Crystal & Space group & Theory & Average volume per atom [Å3/atom] & measured \\
\hline
ZnAl2SnN4 & I-4 & GGA-PBEsol & 11.8 & - \\
cubic TiC & - & TM & 10.1 & volume 10.13 Å³/atom (diffraction) \\
Pb$_{3}$Sn$_{2}$Se$_{4}$Te & R3m & GGA-PBEsol & 28.5 & - \\
Rb$_{5}$HBr$_{3}$F & Cm & GGA-PBEsol & 33.8 & - \\